Calculated properties

TaNbWC3 (I4mm) by PET-OMat-S (machine-learned potential) => bulk modulus 309 GPa
paraelectric LiNbO3, (0001) plane strained biaxially by +3% by DFT (LDA) => strain normal to the (0001) plane -2.171 %
MnSe (R-3m), (0001) plane strained biaxially by -2% by PBEsol+U (remark: doubtful: it includes the strain energy of another functional's geometry) => energy relative to the unstrained cell 11.44 meV/atom
Ta3NiSi4 (Pm) by DFT-PBE (remark: doubtful: it includes the strain energy of another functional's geometry) => energy of formation -0.3 eV per atom
MgTe3 (P-42_1m) by DFT-PBEsol => calculated band gap 0.4 eV
Zn4Sn2SiGeO12 (R3), at 5 GPa by DFT-PBE => mean electron mass 0.22 electron masses
LaBiFe2O6 (R3), (0001) plane strained biaxially by +1.6% by DFT-PBEsol => net moment 0.6 μB per atom
ordered HgSe0.5Te0.5 (R3m) by DFT (r2SCAN) (remark: without LO-TO splitting) => top optical phonon 159 cm⁻¹
ZnMgGa2Ge2 (P3m1) by PET-OMat-S (machine-learned potential) => elastic constant C11 65.48 GPa, elastic constant C12 75.32 GPa, elastic constant C13 38.49 GPa, elastic constant C33 48.72 GPa, elastic constant C44 16.26 GPa
InB3N4 (P3m1) by PET-MAD-S 1.6 (machine-learned potential) (remark: without LO-TO splitting) => top optical phonon 1254 cm⁻¹
TlGeVO5 (C2/c) by PBE+U => energy of formation -1.9 eV per atom
1T-SnSe2 (P-3m1) by MACE-MPA-0+D3(BJ) (machine-learned potential) => volume 26 Å³ per atom [expt.: volume = 25.64 Å³/atom (diffraction)]
InGa2As3 (I-4m2), (001) plane strained biaxially by +1.6% by DFT-PBEsol => strain normal to the (001) plane -1.592 %
HfSSe (R3m), +2% axial strain in the [1-100] direction by PBE+D3(BJ) => mean electron mass 0.27 electron masses
MgZnAl4O8 (F-43m), at 10 GPa by CHGNet 0.3.0 (machine-learned potential) => volume 9 Å³ per atom
HgZn3Se2Te2 (P3m1) by Stillinger-Weber (force field) => lowest optical phonon at the zone centre (negative if imaginary) 35.46 cm⁻¹
HfTiTaN3 (P-3m1), ordered, space group P-3m1, 33% unlike pairs by DFT (r2SCAN) => density of states within about 0.4 eV of the Fermi level 0.383 states/eV per atom, energy relative to the P3m1 order 0.439 meV/atom
CuAu-ordered InGaSb2 (P-4m2), -2% uniaxial strain along [110] by PET-OMat-S (machine-learned potential) => lowest optical phonon at the zone centre (negative if imaginary) 40.48 cm⁻¹
Zr2HfNb2N5 (R3m) by r2SCAN+rVV10 (remark: doubtful: it includes the strain energy of another functional's geometry) => energy of formation -1.7 eV per atom
Ga4AlP5 (Cm) by HSE06@PBE => calculated band gap 2.3 eV
In6Al2N7As (Cm), sheared by +3.38% between the [001] and [010] axes by DFT-PBE => mean distance to the nearest neighbour 2.097 Å, shortest distance from As to its first shell of neighbours 2.500 Å, longest distance from As to its first shell of neighbours 2.569 Å
Bi2RuLaO6 (R3) by MACE-MPA-0 (machine-learned potential) (remark: without LO-TO splitting) => top optical phonon 534 cm⁻¹
Zn2SnGeO6 (R3), +1.5% (0001) biaxial strain, out-of-plane dimension fixed by DFT-PBE => energy relative to the unstrained cell 6.768 meV/atom, mean in-plane stress, positive in tension 6.457 GPa
In2GaPAs2 (Cm), +0.5% axial strain in the [001] direction by DFT-PBEsol => longest distance from As to its first shell of neighbours 2.655 Å, mean transverse strain -0.134 %
Zr3Al3C5 (P63/mmc) by DFT-PBE => density of states within about 0.4 eV of the Fermi level 0.095 states/eV per atom
La2Ag4MgIn (P4/mmm) by PBE+D3 => density of states within about 0.2 eV of the Fermi level 0.725 states/eV per atom
ZrAl3-type MnPd3, (110)-layered antiferromagnetic order by PW91 => net moment 0.0 μB per atom
Sb2Os2O7 (Fd-3m) by WC (remark: doubtful: the gap is so narrow that the bands may be crossed or inverted) => calculated band gap 0.1 eV
Ru2Co3Cu5 (P-6m2), (10-10) plane strained biaxially by +1% by DFT-PBE => net moment 0.4 μB per atom
diopside (CaMgSi2O6) (C2/c) by DFT (r2SCAN) => mean electron mass 0.45 electron masses
GaB7N4P4 (Pmm2), under 1 GPa by PBE+D3(BJ) => volume 12 Å³ per atom
sulvanite Cu3NbS4 (P-43m), +2% uniaxial strain along [001], other dimensions held by DFT (LDA) => hole mass (harmonic mean over directions) 0.745 m_e, energy relative to the unstrained cell 2.600 meV/atom, uniaxial stress, positive in tension 2.112 GPa